Crystal & Symmetry & System & expt. & Functional & Remark & WF [eV] \\
\hline
Au/Cu(111) surface alloy with 0.25 ML Au in the top layer & - & - & - & r2SCAN+rVV10 & the added element's arrangement is assumed & 5.05 \\
W & Im$\bar{3}$m & (3 3 $\bar{2}$) face, stepped surface with (110) terraces, unreconstructed & - & DFT-PBEsol & not checked against measurements & 4.29 \\
Mo/Ta(110) surface alloy with 0.25 ML Mo in the top layer & - & - & - & RPBE & the added element's arrangement is assumed & 4.52 \\
fcc Co(100) & - & - & - & r2SCAN+rVV10 & - & 4.43 \\
NbSi$_2$ & P6$_4$22 & (10$\bar{1}$0) facet, outer planes as cut: Si2/Nb/Si2/Si at depths of 0.0/0.7/1.3/2.0 Å & NbSi2 (P6222): work function 4.2 eV & r2SCAN+rVV10//rev-vdW-DF2 & not checked against measurements & 4.73 \\
Ru(0001) with Co in a quarter of its top layer & - & - & - & DFT-PBEsol & the added element's arrangement is assumed & 5.07 \\
MoSi$_2$ & I4/mmm & (001) facet, crystal structure C11b, slab thickness 15.6 Å, surface cell 1×1 (relaxed), layer spacing at the cut 1.33 Å, termination Si (both sides) & MoSi2 (I4/mmm): work function 4.73 eV & DFT (r2SCAN) & - & 4.60 \\
(111)-oriented Pt & - & - & - & RPBE & - & 5.55 \\
Co/Al(111) surface alloy with 0.25 ML Co in the top layer & - & - & - & DFT-PBEsol & the clean slab's structure differs between functionals; the added element's arrangement is assumed & 4.02 \\
(100)-oriented Nb & - & - & - & DFT-PBEsol & - & 3.66 \\
TiN & Fm$\bar{3}$m & (100) facet, non-reconstructed & TiN (Fm-3m): work function 4.7 eV & r2SCAN+rVV10 on rescaled PBEsol geometries & not checked against measurements & 2.90 \\
bare CoSi2(111), ending in a Si-Co-Si trilayer & - & - & - & r2SCAN+rVV10 & - & 5.36 \\
CuAl2 & I4/mcm & (101) surface, outer planes as cut: Cu/Al/Al/Cu at depths of 0.0/0.3/1.5/1.9 Å, axes: 6.0 × 6.0 × 4.9 Å & - & r2SCAN+rVV10//rev-vdW-DF2 & not checked against measurements & 4.29 \\
Mo & Im-3m & (3 3 -2) surface, unreconstructed, vicinal to (110) & - & r2SCAN+rVV10 on rescaled PBEsol geometries & not checked against measurements & 4.08 \\
Pd2Si & P-62m & (10-11) surface, outer planes as cut: Pd/Si/PdSi/Si at depths of 0.0/0.2/0.7/1.2 Å & Pd2Si (P-62m): work function 5.1 eV (approximate mid-value of reported values) & RPBE//rev-vdW-DF2 & not checked against measurements & 4.46 \\
RhAl & Pm$\bar{3}$m & (100) facet, slab with a stepped cut, 17.9 Å thick, in-plane periodicity 4.21 Å by 4.21 Å & - & DFT (r2SCAN) & r2SCAN probably overstates the clean faces' magnetism & 4.19 \\
CuAl & C2/m & (310) facet, outer planes as cut: Cu/Al2/Al/Cu at depths of 0.0/0.4/0.5/0.9 Å, axes: 12.1 × 4.1 × 6.9 Å & - & r2SCAN+rVV10//rev-vdW-DF2 & not checked against measurements & 4.57 \\
Ru/Ir(111) surface alloy with 0.25 ML Ru in the top layer & - & - & - & RPBE & the added element's arrangement is assumed & 5.24 \\
Mo3Al & Pm-3n & (210) surface, outer planes as cut: Mo/AlMo4/Mo/Al at depths of 0.0/0.6/1.1/1.7 Å & - & RPBE//rev-vdW-DF2 & not checked against measurements & 4.23 \\
bare RuAl(110) & - & - & - & r2SCAN+rVV10 & - & 4.83 \\
TiSi$_2$ & Fddd & (113) facet, outer planes as cut: Si/Ti/Ti/Si at depths of 0.0/0.2/0.8/1.0 Å, axes: 4.8 × 8.3 × 8.5 Å & TiSi2 (Fddd): work function 4.53 eV (photoemission in ultrahigh vacuum) & r2SCAN+rVV10//rev-vdW-DF2 & not checked against measurements; the surface reconstructs far from this termination & 4.17 \\
coherently strained 2 ML Cu overlayer on Rh(111) & - & - & - & RPBE & the program warned about an electronic state; the added element's arrangement is assumed & 4.34 \\
NiSi & Pnma & (201) facet, outer planes as cut: Si/Ni/Ni/Si at depths of 0.0/0.1/0.9/1.0 Å, axes: 5.2 × 3.4 × 5.6 Å & NiSi (Pnma): work function 4.84 eV & rev-vdW-DF2 & not checked against measurements & 5.10 \\
Ni2Si & Pnma & (012) surface, outer planes as cut: Si/Si/Ni/Ni at depths of 0.0/0.1/0.4/0.5 Å, axes: 5.0 × 3.7 × 7.0 Å & Ni2Si (Pnma): work function 4.9 eV & optB88-vdW//rev-vdW-DF2 & not checked against measurements & 5.13 \\
NiAl & Pm$\bar{3}$m & (320) facet, off-axis (110), non-reconstructed, step termination of lowest PBEsol energy at midpoint μ, min. coordination 8 at Al, aluminum surplus of 0.5 atoms/period after accounting for bulk and terraces & NiAl (Pm-3m): work function 4.8 eV (single crystal, (110) face) & RPBE on rescaled PBEsol geometries & not checked against measurements & 4.34 \\
Rh2Si & Pnma & (011) surface, outer planes as cut: Si2/Rh2/Rh2/Rh2 at depths of 0.0/0.1/1.1/1.4 Å, axes: 5.5 × 3.9 × 7.4 Å & - & rev-vdW-DF2 & not checked against measurements & 4.92 \\
IrSi & Pnma & (201) facet, outer planes as cut: IrSi/IrSi/Ir/Si at depths of 0.0/1.0/1.2/1.6 Å, axes: 5.6 × 3.3 × 6.3 Å & IrSi (Pnma): work function 5.08 eV (photoemission in UHV) & RPBE//rev-vdW-DF2 & not checked against measurements & 4.79 \\
Ni$_2$Al$_3$ & P$\bar{3}$m1 & (0001) facet, outer planes as cut: Al/Ni/Al/Al at depths of 0.0/0.7/1.7/3.2 Å, axes: 4.0 × 4.0 × 4.9 Å & - & r2SCAN+rVV10//rev-vdW-DF2 & not checked against measurements & 4.41 \\
NbAl$_3$ & I4/mmm & (110) facet, outer planes as cut: AlNb/Al2/AlNb/Al2 at depths of 0.0/1.4/2.7/4.1 Å, axes: 3.8 × 3.8 × 8.6 Å & - & rev-vdW-DF2 & not checked against measurements & 4.37 \\
Pt$_2$Si & I4/mmm & (112) facet, axes: 4.0 × 4.0 × 6.0 Å & Pt2Si (I4/mmm): work function 5.6 eV & optB88-vdW//rev-vdW-DF2 & not checked against measurements & 5.46 \\
VSi$_2$ & P6$_2$22 & (10$\bar{1}$2) facet, outer planes as cut: Si2/Si/VSi/V at depths of 0.0/0.4/0.8/1.2 Å & VSi2 (P6222): work function 3.2 eV (298 K) & RPBE//rev-vdW-DF2 & not checked against measurements & 4.66 \\
Al$_3$Ti & I4/mmm & (110) facet, outer planes as cut: Al2/AlTi/Al2/AlTi at depths of 0.0/1.4/2.7/4.1 Å, axes: 3.8 × 3.8 × 8.6 Å & - & rev-vdW-DF2 & not checked against measurements & 4.30 \\